lead hafnium oxide (PbHfO$_{3}$) in Ima2, orthorhombic; HSE06 hybrid DFT; calculated smallest direct gap 3.571 eV; hole mass (harmonic mean over directions) 1.306 m_e; vs observed: PbHfO3 (perovskite, Pbam): band gap 3.4 eV (optical measurement)
KAgPtF$_{6}$ in P312, trigonal, +1% (0001) biaxial strain; DFT-LDA; calculated smallest direct gap 2.101 eV
Fe$_{4}$CoSn$_{2}$ in R$\bar{3}$m, rhombohedral, at a pressure of 12 GPa; PBEsol+SOC; density of states within about 0.2 eV of the Fermi level 0.670 states/eV per atom; largest spin moment on one atom 2.452 μB; largest orbital moment on one atom, in size 0.060 μB
IrRu$_{8}$ in I4/mmm, tetragonal; SevenNet-l3i5 (machine-learned potential); lowest optical phonon at the zone centre (negative if imaginary) 66.35 cm⁻¹
lanthanum zirconium oxide (La$_{2}$Zr$_{2}$O$_{7}$) in C2/m, monoclinic; evGW0@r²SCAN; calculated smallest direct gap 6.099 eV
SnNi$_{3}$S$_{4}$ in P$\bar{4}$3m, cubic; PBEsol+DMFT; largest lasting moment of a d shell in the paramagnet 0.290 μB; largest instantaneous moment of a d shell 1.056 μB; mass enhancement of the quasiparticles 1.794
VAsSiO in Pmma, orthorhombic; DFT-LDA; net moment 0.31 μB/atom
Sc2GeTe4 in I-4m2; HSE06 hybrid DFT; calculated smallest direct gap 0.863 eV
Na$_{3}$NO$_{3}$Se in R3c, rhombohedral; GGA-PBEsol (remark: doubtful); hole mass (harmonic mean over directions) 6.082 m_e
Pd2TeSeO6 in Cm; GW (G0W0 from HSE06); calculated smallest direct gap 3.040 eV
CrFe$_{6}$Ni$_{7}$ in P4/mmm, tetragonal, at a pressure of 1.5 GPa; r2SCAN meta-GGA; net moment 1.55 μB/atom
CoAuAgIn in F$\bar{4}$3m, cubic; GGA-PBEsol (remark: not the ground state); net moment 0.23 μB/atom
rhombohedral perovskite lanthanum aluminum oxide, sheared by +1.5% between the [0001] and [11$\bar{2}$0] axes; vdW-DF2; mean electron mass 0.81 m_e
Nb in Im-3m, -2% uniaxial strain along [001]; GGA-PBEsol; density of states within about 0.2 eV of the Fermi level 1.521 states/eV per atom; mean Fermi velocity 5.577 10⁵ m/s; energy relative to the unstrained cell 3.380 meV/atom; uniaxial stress, positive in tension -3.192 GPa
Rh4Ni3PtGe4 in P-43m, at 9 GPa; r2SCAN meta-GGA; volume 14.1 Å³/atom
Sc$_{2}$In$_{3}$AlN$_{6}$ in P3m1, trigonal; GGA-PBEsol; mean electron mass 0.44 m_e